DFT results

LiNbO3-type ZnTiO3 in R3c
functional: r2SCAN+rVV10
calculated band gap: 3.27 eV
lab value: ZnTiO3 (R-3): band gap 3.1 eV

CdBeBr$_4$ in P$\bar{4}$2c
functional: HSE06
calculated band gap: 4.31 eV

Sr$_2$MgMoO$_6$ in I4/m
functional: HSE06
calculated band gap: 3.65 eV
lab value: band gap 2.7 eV (powder, diffuse reflectance)

Rb$_3$Te$_2$S in P$\bar{6}$2m
functional: HSE06
calculated band gap: 1.18 eV

CaH(NH$_2$) in Pnma
functional: GW (G0W0@r2SCAN)
calculated band gap: 6.33 eV

Cs$_2$HgF$_4$ in I4/mmm
functional: HSE06
calculated band gap: 3.85 eV

YbMg$_4$Te$_5$ in I$\bar{4}$
functional: r2SCAN+rVV10
calculated band gap: 0.59 eV

BaGa2SnSe6 in P1
functional: GW (G0W0@r2SCAN)
calculated band gap: 2.88 eV
lab value: BaGa2SnSe6 (trigonal, R3): band gap 1.95 eV

K$_2$ZnMnF$_6$ in Fm$\bar{3}$m
functional: HSE06
calculated band gap: 4.57 eV

NaCl-type BaSe
functional: HSE06
calculated band gap: 2.83 eV
lab value: band gap 3.58 eV

rock-salt TbN
functional: HSE06
remark: 4f levels left out
calculated band gap: 0.80 eV

Rb$_2$MgBr$_4$ in I4/mmm
functional: DD-r2SCANH with spin-orbit coupling
calculated band gap: 6.83 eV